First-principles data

crystal, space group, system, method, result, observed
trigonal Y3ScO6, P3m1, -, PBEsol, cell length a 3.577 Å; lattice parameter c 11.39 Å, -
rhombohedral ordered CdS0.2Te0.8, R3m, -, PBEsol, cell length a 4.505 Å; lattice parameter c 55.20 Å; mass per unit volume 5.672 g/cc; average nearest-neighbour interatomic distance 2.726 Å; closest atom–atom distance 2.527 Å, -
monoclinic Hf2Nb2CN3, Pm, "substitutional O on the N site (site 1 of 3), biaxial strain: -0.75%, strain plane: (001) ({0001} in the hexagonal basis), O doping level: 8.33%", PBEsol, cell length a 5.434 Å; lattice parameter b 3.126 Å; lattice parameter c 5.510 Å; mean distance between the dopant and its 6 nearest neighbours 2.330 Å; relative change in volume per atom 0.170 %, -
baddeleyite titanium dioxide, -, "substitutional Nb on the Ti site, 25% Nb doping", PBE, cell length a 4.914 Å; lattice parameter b 4.954 Å; lattice parameter c 5.129 Å; mean distance between the dopant and its 7 nearest neighbours 2.061 Å; relative change in volume per atom 2.525 %, -
mullite-type Bi2Al4O9, -, -, PBE, cell length a 7.799 Å; lattice parameter b 8.242 Å; lattice parameter c 5.766 Å, "a = 7.722, b = 8.112, c = 5.703 Å (diffraction, on the paper's own axes)"
Y3AlO6, R3, "Zn substituting for Al, 1 in 4", PBEsol, cell length a 5.542 Å; lattice parameter c 14.28 Å; mean distance between the dopant and its 6 nearest neighbours 2.089 Å; relative change in volume per atom 1.608 %, -
hexagonal CsCdBr3 (cesium cadmium bromide), P63/mmc, "substitutional Al on the Cd site, 1/6 substitution", PBEsol, cell length a 7.568 Å; lattice parameter c 6.695 Å; mean distance between the dopant and its 6 nearest neighbours 2.539 Å; relative change in volume per atom -1.496 %, -
tetragonal CoAl (cobalt aluminide), P4/mmm, -0.5% biaxial strain in the (001) plane, PBE, cell length a 2.837 Å; lattice parameter c 2.865 Å, -
hexagonal ordered In0.5Ga0.5Se, P63mc, "substitutional Br on the Se site (next to 3 Ga), 6.25% Br doping, -1.5% biaxial strain in the (0001) plane", PBE+D3(BJ), cell length a 3.831 Å; lattice parameter c 16.57 Å; mean distance between the dopant and its 3 nearest neighbours 2.666 Å; relative change in volume per atom 0.270 %, -
Ba2SnTiO6, Fm-3m, "Hf substituting for Sn, 1 in 4", PBEsol, cell length a 8.121 Å; mean distance between the dopant and its 6 nearest neighbours 2.079 Å; relative change in volume per atom 0.156 %, -
4H-germanium, P63/mmc, "As on a lattice site (site 1 of 2), 1/32 substitution", PBE, cell length a 4.095 Å; lattice parameter c 13.32 Å; mean distance between the dopant and its 4 nearest neighbours 2.556 Å; relative change in volume per atom 0.773 %, -
monoclinic HfTiGe2Si2, C2, -, PBEsol, cell length a 4.990 Å; lattice parameter b 8.542 Å; lattice parameter c 5.067 Å; mass per unit volume 7.553 g/cc; average nearest-neighbour interatomic distance 2.621 Å; average distance between Hf and its 10 nearest neighbours 2.777 Å, -
ZrSiC2, P3m1, -, PBEsol, cell length a 3.315 Å; lattice parameter c 11.05 Å; mass per unit volume 4.527 g/cc; average nearest-neighbour interatomic distance 1.979 Å; closest atom–atom distance 1.850 Å, -
orthorhombic PdAg2ZnAl4, Amm2, -, PBEsol, cell length a 8.195 Å; lattice parameter b 2.955 Å; lattice parameter c 10.31 Å; mass per unit volume 6.590 g/cc; average nearest-neighbour interatomic distance 2.628 Å; closest atom–atom distance 2.565 Å, -
tetragonal TiNbO4, I-4m2, -, PBEsol, cell length a 3.898 Å; lattice parameter c 9.557 Å; mass per unit volume 4.683 g/cc; average nearest-neighbour interatomic distance 1.986 Å; closest atom–atom distance 1.985 Å, -
rhombohedral Sc2O3 (scandium oxide), R-3c, -, PBEsol, cell length a 5.312 Å; lattice parameter c 14.13 Å; mass per unit volume 3.980 g/cc; average nearest-neighbour interatomic distance 2.056 Å; average distance between Sc and its 6 nearest neighbours 2.119 Å, "Sc2O3 (cubic, Ia-3): density 3.864 g/cm³ (298 K)"